Calculated properties

| Compound | Space group | Method | Result | experiment |
|---|---|---|---|---|
| Th2Pd | No. 140 | r2SCAN meta-GGA | ħω_p 3.86 eV; vF,rms 3.97 ×10⁵ m/s; λ × ρ0 14.2 ×10⁻¹⁶ Ω m²; minimum plasma frequency 3.85 eV; ωp,max 3.86 eV; product of resistivity and electron mean free path along the most favourable axis 14.1 ×10⁻¹⁶ Ω m² | - |
| AuZnAl | F-43m | r2SCAN meta-GGA | Fermi-level density of states g(EF) in the presence of SOC 0.33 per eV per atom | - |
| Hf3NbRh2 | P4/mmm | r2SCAN meta-GGA | average Bader charge of Hf 1.25 e; average Bader charge of Nb -0.54 e; average Bader charge of Rh -1.61 e | - |
| Y3Mg3RhIr2 | No. 189 | r2SCAN meta-GGA | Fermi-level density of states g(EF) in the presence of SOC 0.51 per eV per atom; cohesive energy per atom with spin-orbit coupling (SOC) 4.61 eV per atom | - |
| CsAcTiO4 | P21/m | r2SCAN meta-GGA | cell volume per atom 22 Å3/atom | - |
| SrCuP | P63/mmc | HSE06 + SOC | me* 0.60 m0 | - |
| AcReO4F2 | No. 1 | r2SCAN shifted to the HSE06 gap | energy at which direct absorption first reaches 1 per micrometre 5.83 eV; calculated blueshift of the absorption onset from the bandgap 0.05 eV; energy at which direct absorption first reaches 10 per micrometre 5.92 eV; optical absorption coefficient for vertical transitions at a wavelength of 589 nm 0.00 per μm; ideal solar cell efficiency η (thickness L = 0.5 μm, direct absorption) 0.0 % | - |
| K4P2S6·4H2O | No. 14 | r2SCAN meta-GGA | cell volume per atom 17 Å3/atom | - |
| Cs2Mg(H2P2O7)2·2H2O | No. 2 | r2SCAN + SOC | spin-orbit-induced spin splitting in the valence band 0.00 meV; k-linear spin-splitting coefficient of the valence band 0.00 eV Å; CB spin splitting 0.00 meV; conduction-band spin-splitting coefficient α 0.00 eV Å | - |
| SrCo2(AsO4)2 | No. 148 | r2SCAN+U | cell volume per atom 12 Å3/atom | SrCo2(AsO4)2 (P-1): volume = 12.70 Å³/atom (diffraction) |
| CaMn3N3 | No. 11 | r2SCAN meta-GGA | principal EFG component Vzz at the Ca site -1.22 ×10²¹ V/m²; electric field gradient asymmetry η at the calcium nucleus 0.57; Ca quadrupolar coupling magnitude 1.20 MHz; highest pure quadrupole resonance frequency of calcium 0.249 MHz | - |
| Ti3AlC4 | Pm-3m | r2SCAN meta-GGA | Ti 3d partial density of states at the Fermi level per eV per Ti atom 0.27; Al 3p partial density of states at the Fermi level per eV per Al atom 0.058; C 2p partial density of states at the Fermi level per eV per C atom 0.45 | - |